DFT results

Q: What does PBE+D3(BJ) give for ZrNbSe4 [P-3m1]?
A: The DOS near EF (about ±0.2 eV) is 0.473 states/eV per atom, the direction-averaged Drude plasma frequency is 2.924 eV, the in-plane Drude plasma frequency is 3.529 eV, the bare c-axis plasma frequency ωp,c is 0.860 eV, the direction-averaged resistivity scaling figure of merit (ρ0λ) is 23.27 10⁻¹⁶ Ω m² and the resistivity–mean free path product in the basal plane is 16.01 10⁻¹⁶ Ω m².

Q: What does PBE+D3(BJ) give for AlB5P6 [No. 187] (remark: doubtful)?
A: The unit cell dimension c is 20.88 Å.

Task: estimate the DFT (PBEsol) result for TaNbO5 [No. 6] (under biaxial strain of +1.5% in the (001) plane).
Answer: cell parameter a 3.898 Å, lattice parameter b 3.914 Å, unit cell dimension c 6.737 Å, density 5.972 g/cc, avg. NN distance rNN 1.942 Å and shortest Nb nearest-neighbour distance 1.870 Å

Task: estimate the DFT (PBEsol) result for Sc2MgHfO6 [No. 148] (at p = 3 GPa) (remark: doubtful).
Answer: conduction-band effective mass 1.38 m_0

Task: estimate the DFT-LDA result for Ta2O5 [No. 25] (at p = 10 GPa).
Answer: computed Eg (direct) 2.607 eV
When Ta2O5 (Amm2) at ambient pressure is measured, the band gap is 4.0 eV (powder, diffuse reflectance).

Task: estimate the DFT-LDA result for MnFePd3Ni3 [No. 99] (biaxially strained by -1.5% in the (001) plane, cell otherwise fixed).
Answer: DOS near EF (about ±0.2 eV) 0.740 states/eV per atom, spin polarization ratio near the Fermi energy -26.97 % and largest atomic spin magnetic moment 3.430 Bohr magnetons

Q: What does DFT (PBE) give for SnSi2O6 [No. 5] (at p = 6 GPa)?
A: The atomic volume is 12.7 Å³ per atom.

Task: estimate the PBE+D3(BJ) result for HfS2 [No. 164] (in the unit cell of HfSe2).
Answer: computed Eg (direct) 1.938 eV

Task: estimate the r2SCAN meta-GGA result for Ag [Im-3m].
Answer: DOS near EF (about ±0.2 eV) 0.272 states/eV per atom and mean Fermi velocity ⟨vF⟩ 14.40 10⁵ m/s

Q: What does DFT (PBE) give for CdZnGe2O6 [No. 146]?
A: The atomic volume is 11.4 Å³ per atom.

Q: What does GW (G₀W₀@PBE) give for RuFe3Si4 [No. 146] (under biaxial strain of -1% in the (0001) plane) (remark: doubtful: the gap is so narrow that the bands may be crossed or inverted)?
A: The computed Eg (direct) is 0.123 eV.

Q: What does DFT (PBEsol) give for Li2CrO2 [No. 164]?
A: The density is 3.652 g/cc, the avg. NN distance rNN is 1.985 Å, the cell parameter a is 3.153 Å, the unit cell dimension c is 5.170 Å and the Cr-site bond length averaged over the 6 nearest neighbours is 2.202 Å.

Q: What does PET-OMat-S+D3(BJ) (machine-learned potential) give for Se [No. 148]?
A: The atomic volume is 25.9 Å³ per atom.
As measured, it has a volume of 27.51 Å³/atom (diffraction).

Q: What does DFT (PBEsol) give for rutile SnO2 [P42/mnm] (-1.2% biaxial strain in the (110) plane)?
A: The computed Eg (direct) is 1.153 eV.
As measured, unstrained SnO2 (rutile, P42/mnm) has a band gap of 3.8 eV (powder, UV-vis-NIR diffuse reflectance).

Task: estimate the r2SCAN meta-GGA result for Ga3AlO6 [No. 146] (under biaxial strain of +1.6% in the (0001) plane).
Answer: (0001) out-of-plane strain -1.057 %

Q: What does PET-OMAD-S (machine-learned potential) give for Mg5Hg3S4Se4 [No. 160] (biaxially strained by +3% in the (0001) plane, cell otherwise fixed)?
A: The E_strained − E_unstrained is 15.75 meV/atom and the average in-plane stress (σxx + σyy)/2 (tensile > 0) is 3.125 GPa.

Q: What does DFT (PBEsol) give for CaPd2Ge2 [No. 139] (biaxially strained by +3% in the (001) plane, cell otherwise fixed)?
A: The DOS near EF (about ±0.2 eV) is 0.526 states/eV per atom, the E_strained − E_unstrained is 17.34 meV/atom and the average in-plane stress (σxx + σyy)/2 (tensile > 0) is 4.834 GPa.

Q: What does DFT (PBEsol) give for chalcopyrite MgSiN2?
A: The density is 3.142 g/cc, the avg. NN distance rNN is 1.840 Å, the cell parameter a is 4.611 Å, the unit cell dimension c is 7.995 Å and the minimum pair distance r_min around Mg sites is 2.097 Å.
Experiment gives MgSiN2 (Pna21) a density of 3140 kg/m³ (ceramic, 300 K).

Task: estimate the DFT (PBEsol) result for ScSi2NbO8 [No. 119] (under biaxial strain of +3.6% in the (001) plane).
Answer: atomic volume 10.9 Å³ per atom

Q: What does DFT (PBEsol) give for VPtNi [Imm2] (-1.2% biaxial strain in the (010) plane)?
A: The computed band-gap energy is 0.00 eV.

Q: What does DFT (PBEsol) give for Mo5Cr2 [Fmmm] (+2% biaxial strain in the (001) plane)?
A: The cell parameter a is 3.134 Å, the lattice parameter b is 4.437 Å, the unit cell dimension c is 29.29 Å, the density is 9.520 g/cc, the avg. NN distance rNN is 2.588 Å and the shortest Cr nearest-neighbour distance is 2.538 Å.

Task: estimate the SevenNet-0 (machine-learned potential) result for Ir3Ni3Cd8 [No. 12].
Answer: formation enthalpy 0.14 eV/atom

Q: What does DFT (PBE) give for HfZrO4 [No. 11] (under biaxial strain of -1.5% in the (010) plane)?
A: The distance from hafnium to the furthest atom in its first coordination sphere is 2.081 Å and the (010) out-of-plane strain is 1.203 %.

Q: What does MACE-MPA-0 (machine-learned potential) give for In3Ga3N2As4 [No. 6]?
A: The Voigt–Reuss–Hill shear modulus is 28.16 GPa and the Young's modulus (Voigt–Reuss–Hill average) is 73.98 GPa.

Q: What does SevenNet-0 (machine-learned potential) give for CaAgGaSb2 [No. 156]?
A: The elastic tensor component C44 is 8.75 GPa.

Task: estimate the MACE-MPA-0 (machine-learned potential) result for Sr3ZrSn2O9 [No. 65] (remark: without LO-TO splitting).
Answer: ω_max(Γ) 756 1/cm

Task: estimate the DFT (PBE) result for a sheet of In2Te2S.
Answer: cell parameter a 4.092 Å, lattice parameter b 7.139 Å, avg. NN distance rNN 2.873 Å and thickness excluding van der Waals radii 6.651 Å

Task: estimate the PET-OMAD-S+D3(BJ) (machine-learned potential) result for InGa7Se4S4 [No. 8] (uniaxial [010] strain of +2%, laterally clamped).
Answer: E_strained − E_unstrained 2.624 meV/atom and σ_uniaxial (tensile > 0) 1.853 GPa

Task: estimate the DFT-LDA result for GeSi3C6 [R3m].
Answer: formation enthalpy 0.68 eV/atom

Q: What does DFT (PBEsol) give for a sheet of SnGeO4 (-0.8% uniaxial strain along a shortest lattice vector)?
A: The in-plane transverse strain is 0.229 %.

Q: What does DFT (PBEsol) give for Ta2NbP3 [No. 190]?
A: The bulk modulus B0 is 166 GPa.

Q: What does PBE+rVV10L give for a 2D slab of WMoS2Se2 (remark: doubtful)?
A: The CBM depth below vacuum is 3.74 eV.